First-principles data

Task: estimate the LDA result for the (11-20) surface of TiNbC2 in R-3m (4.6 Å film).
Answer: N(E) within ~0.2 eV of E_F 0.545 states/eV per atom

Q: What does PET-OMat-S (machine-learned potential) give for Ru2GeSi in P21, no. 4 (remark: without LO-TO splitting)?
A: The highest Γ-point phonon frequency is 409 cm⁻¹.

Q: What does rev-vdW-DF2 give for NbWSSe3 in P3m1, no. 156?
A: The unit cell dimension a is 3.336 Å and the lattice parameter c is 12.79 Å.

Q: What does PBE give for Au substituting for Ni (next to 3 Cd, 2 Ni and 6 Ti) in TiNiCd in P-62m (16.7% Au)?
A: The N(E) within ~0.4 eV of E_F is 0.886 states/eV per atom.

Q: What does PBEsol give for PdPb4 in Ccce, no. 68?
A: The mass per unit volume is 11.57 g cm⁻³, the average nearest-neighbor distance is 2.863 Å, the unit cell dimension a is 6.708 Å, the lattice parameter b is 12.19 Å, the lattice parameter c is 6.567 Å and the mean Pd–neighbor distance (8 nearest neighbors) is 2.882 Å.

Task: estimate the LDA result for Be2TeSe in Cm, no. 8.
Answer: formation energy per atom -0.56 eV per atom

When ZrTiSe4 (P2/m) is measured, the volume is 23.13 Å³/atom (diffraction).
Task: estimate the PBE+D3(BJ) result for ZrTiSe4 in P2/m, no. 10.
Answer: volume per atom 22.4 Å3/atom

Q: What does r2SCAN give for the MgAg2Cd (110) surface in Fm-3m, no. 225 (4.7 Å film) (remark: doubtful: it includes the strain energy of another functional's geometry)?
A: The surface formation energy is 0.83 J/m².

Task: estimate the HSE06 result for ScGaAlN3 in I4mm, no. 107 (under -2% of biaxial strain in the (001) plane).
Answer: calculated largest E_g near the Fermi energy 1.892 eV and calculated energy separation between the highest filled and lowest empty states 1.892 eV

Task: estimate the LAK result for the YPtSb (110) surface in F-43m, no. 216 (9.2 Å film).
Answer: electron work function 3.59 eV

In experiments on TaC (Fm-3m), the bulk modulus is 330 GPa.
Task: estimate the PBEsol result for rock salt TaC.
Answer: K_0 346 GPa

Task: estimate the PET-OMat-S (machine-learned potential) result for the (10-10) surface of WN in P63/mmc (7.3 Å film).
Answer: surface formation energy 2.05 J/m²

Task: estimate the r2SCAN result for Ta2MoC3 in C2/m, no. 12.
Answer: unit cell dimension a 13.67 Å, lattice parameter b 3.141 Å, lattice parameter c 6.263 Å, mass per unit volume 12.52 g cm⁻³, average nearest-neighbor distance 2.198 Å and β angle of the conventional unit cell 103.0 °

Task: estimate the PBE0 result for Cd2ZnTe3 in I-4m2.
Answer: calculated largest E_g near the Fermi energy 2.503 eV and calculated energy separation between the highest filled and lowest empty states 2.503 eV

Q: What does PBE+D3(BJ) give for W3MoS8 in Imm2, no. 44?
A: The hole conductivity effective mass (directional harmonic mean) is 0.659 mₑ.

Task: estimate the revPBE result for the (100) surface of C54 TiGe2 in Fddd (7.4 Å film).
Answer: electron work function 3.90 eV

Task: estimate the PBEsol result for the MgZnO2 (11-20) surface in R-3m, no. 166 (9.0 Å film).
Answer: VBM depth below vacuum 4.86 eV

Q: What does PBE+D3(BJ) give for Ga_V in WVS4 in P-6m2, no. 187 (1 in 4)?
A: The unit cell dimension a is 3.175 Å, the lattice parameter c is 11.89 Å, the avg. dopant–NN distance (6 neighbors) is 2.438 Å and the relative variation of the volume per atom is 2.283 %.

Task: estimate the PW91 result for a (111) film of Fe (about 8 Å thick).
Answer: electron work function 3.92 eV

Q: What does PBE give for the (010) surface of Ba3Al2Si2 in Immm (10.2 Å film)?
A: The surface formation energy is 0.68 J/m².

Q: What does TPSS give for a (001) film of TiO2 (about 9 Å thick, with S for the outermost O)?
A: The VBM depth below vacuum is 7.25 eV.

Task: estimate the PBEsol result for Hf2Ti2C3N in R-3m, no. 166.
Answer: unit cell dimension a 3.143 Å, lattice parameter c 30.69 Å, mass per unit volume 9.540 g cm⁻³, average nearest-neighbor distance 2.200 Å and shortest nearest-neighbor distance 2.161 Å

Task: estimate the PBEsol result for the D1a WNi4 (110) surface (4.0 Å film).
Answer: surface formation energy 2.92 J/m²

Task: estimate the PBEsol result for YIrAl in Imma, no. 74.
Answer: formation energy per atom -0.86 eV per atom

Task: estimate the r2SCAN result for neutral Cr_Ni in spinel NiCr2O4 in Fd-3m, no. 227 (28-atom cell).
Answer: electron spin polarization in an energy window around E_F 25.26 %, total spin moment per cell 14.42 μB and largest local spin magnetic moment μ_spin 3.318 μB

Q: What does r2SCAN give for Sn_Al in LiAlS2 in P3m1, no. 156 (1 in 9)?
A: The total spin moment per cell is 1 μB and the largest local spin magnetic moment μ_spin is 0.245 μB.

Q: What does MACE-MPA-0 (machine-learned potential) give for Ba2TiSnO6 in Fm-3m, no. 225?
A: The formation energy per atom is -2.78 eV per atom.

Q: What does PBE+D3(BJ) give for HfTe2 in P-3m1, no. 164?
A: The N(E) within ~0.4 eV of E_F is 0.273 states/eV per atom.

Q: What does LAK give for a (010) film of GaAl2P3 (about 12 Å thick ({110} on the underlying cubic axes))?
A: The E_vac − E_CBM is 4.07 eV.

Task: estimate the PBE result for the NaNCO (11-20) surface in R3m, no. 160 (3.5 Å film) (remark: doubtful: it includes the strain energy of another functional's geometry).
Answer: surface formation energy 0.16 J/m²

Q: What does PBEsol give for a neutral Li-on-Sn antisite in LiSnCl3 in R3c (30-atom cell, from the pure elements) (remark: doubtful: it includes the strain energy of another functional's geometry)?
A: The defect formation enthalpy ΔH_f is -0.25 eV.

Task: estimate the PBEsol result for neutral Pb_Mg in MgPbO2 in P4/nmm, no. 129 (32-atom cell).
Answer: mean outward displacement of first-shell atoms from the defect site 0.060 Å and largest host-atom relaxation distance 0.471 Å